Calculated properties

Mg₆S₂SeTe₃ (space group P3m1); r²SCAN; average volume per atom: 28 A^3/atom
TiNi₅ (space group C2/m); PBEsol; average volume per atom: 11 A^3/atom
InGa₅Te₃Se₃ (space group Cm), pressure: 0.5 GPa; PET-OMat-S+D3(BJ) (machine-learned potential); average volume per atom: 27 A^3/atom
C₈H₂₀Cu₂I₂N₄S₄ (space group P1̄); PET-OMat-S+D3(BJ) (machine-learned potential); average volume per atom: 12 A^3/atom [lab value: volume = 12.75 Å³/atom (296 K, diffraction)]
MgCdSSe (space group R3m), ε_[0001] = -1.5%, uniaxial; PBEsol; average volume per atom: 25 A^3/atom
TaNb2As3 (space group Immm), at 3 GPa; r²SCAN; average volume per atom: 18 A^3/atom
IrCoPb₂ (space group P4/mmm); MACE-MPA-0 (machine-learned potential); average volume per atom: 19 A^3/atom
Mg2V2O7 (space group P-1); HSE06; average volume per atom: 12 A^3/atom [lab value: volume = 12.13 Å³/atom (diffraction)]
LiAgHgSnS₃Te (space group Cc); PBEsol; average volume per atom: 25 A^3/atom
CrVTiN₃ (space group P3m1); SevenNet-0 (machine-learned potential) (remark: not the ground state); average volume per atom: 9 A^3/atom
Cs₂TlI₃ (space group Immm); r²SCAN; average volume per atom: 54 A^3/atom
Nb₃Co₂Al₃ (space group P6̄2m); optB88-vdW; average volume per atom: 15 A^3/atom
CH₆F₆N₃As (space group R3̄m), pressure: 6 GPa; PET-OMat-S+D3(BJ) (machine-learned potential); average volume per atom: 8 A^3/atom
Sc₃ZnS (space group Cmcm); r²SCAN; average volume per atom: 20 A^3/atom
Hg₄Zn₄SeSTe₆ (space group P1), +2.4% (001) biaxial strain; PBEsol; average volume per atom: 30 A^3/atom
Nb₃Co₈Pt (space group P3m1), pressure: 12 GPa; PET-OMat-S (machine-learned potential); average volume per atom: 12 A^3/atom
GaAl4As4Sb (space group Imm2); PBEsol; average volume per atom: 24 A^3/atom
Pb₃SnSe₃Te (space group Amm2); LDA; average volume per atom: 28 A^3/atom
NiCu₄ (space group P4₂/m), pressure: 12 GPa; MACE-MPA-0 (machine-learned potential); average volume per atom: 11 A^3/atom
TiTa₂Nb₄ (space group C2/m); PBEsol; average volume per atom: 17 A^3/atom
SrLa₂SnO₆ (space group R3), +2% (0001) biaxial strain; HSE06; average volume per atom: 16 A^3/atom
Ag2CdSnSTe3 (space group Cc); PET-OMat-S (machine-learned potential); average volume per atom: 32 A^3/atom
NbW2Pt2Al4 (space group C222), at 2 GPa; HSE06; average volume per atom: 15 A^3/atom
TiNi₃ (space group Pmmn), pressure: 5 GPa; r²SCAN; average volume per atom: 11 A^3/atom [lab value: TiNi3 (P63/mmc) at ambient pressure: volume = 11.67 Å³/atom (diffraction)]